DFT results

NbTaLi2O6 (R3) | HSE06@PBE | computed width of the largest electronic gap close to EF 5.503 eV | computed electronic gap between occupied and empty levels 5.503 eV
Zr3Sn3N8 (R-3m) | r²SCAN | computed width of the largest electronic gap close to EF 2.212 eV | computed electronic gap between occupied and empty levels 2.212 eV
HfSTe, V substituting for Hf in a sheet, under +2% of biaxial strain in its plane, 14.3% V | HSEsol (remark: doubtful: the k-mesh, or the interpolation on it, may be too coarse) | computed width of the largest electronic gap close to EF 0.491 eV | computed electronic gap between occupied and empty levels 0.273 eV | M_tot per cell 1 Bohr magnetons | largest atomic spin magnetic moment 2.531 Bohr magnetons
LuYO3 (R32) | HSE | computed width of the largest electronic gap close to EF 5.971 eV | computed electronic gap between occupied and empty levels 5.971 eV
TiO2-II (Pbcn), Pd_Ti defect, on 1 of 8 sublattice sites | HSE | computed width of the largest electronic gap close to EF 2.706 eV | computed electronic gap between occupied and empty levels 2.706 eV; vs lab value: TiO2 (Pbcn): optical gap = 3.18 eV (nanostructure, roughly, taken as an indirect gap, at an unstated temperature, by EELS and diffuse reflectance, on a nanocrystalline powder)
Zr2PtNiSn2 (R3m) | GGA-PBE | computed width of the largest electronic gap close to EF 0.715 eV | computed electronic gap between occupied and empty levels 0.715 eV
HgZnCd2Mg2Te6 (C2), In_Cd defect (site 2 of 2), 25% In doping | DFT-LDA | computed width of the largest electronic gap close to EF 0.681 eV | computed electronic gap between occupied and empty levels 0.000 eV
AlGa2PAs2 (P3m1) | GGA-PBEsol | computed width of the largest electronic gap close to EF 0.717 eV | computed electronic gap between occupied and empty levels 0.717 eV
Ge3Si (P-1) | PBE0@PBE | computed width of the largest electronic gap close to EF 1.532 eV | computed electronic gap between occupied and empty levels 1.532 eV
alpha-cristobalite GeO2 (P41212), neutral O_i defect, 24-atom supercell | PBE0@PBE | computed width of the largest electronic gap close to EF 4.799 eV | computed electronic gap between occupied and empty levels 4.799 eV; vs lab value: undoped GeO2 (rutile, P42/mnm): band gap = 4.6 eV (single crystal, spectroscopic ellipsometry)
ZnMgO2 (P-4m2) | GGA-PBEsol | computed width of the largest electronic gap close to EF 1.913 eV | computed electronic gap between occupied and empty levels 1.913 eV; vs lab value: ZnMgO2 (alloy, P63mc): band gap = 4.5 eV (film)
HfZrGe2O8 (I-4), neutral Hf-on-Ge antisite (site 2 of 2), 24-atom cell | GGA-PBE | computed width of the largest electronic gap close to EF 4.234 eV | computed electronic gap between occupied and empty levels 4.234 eV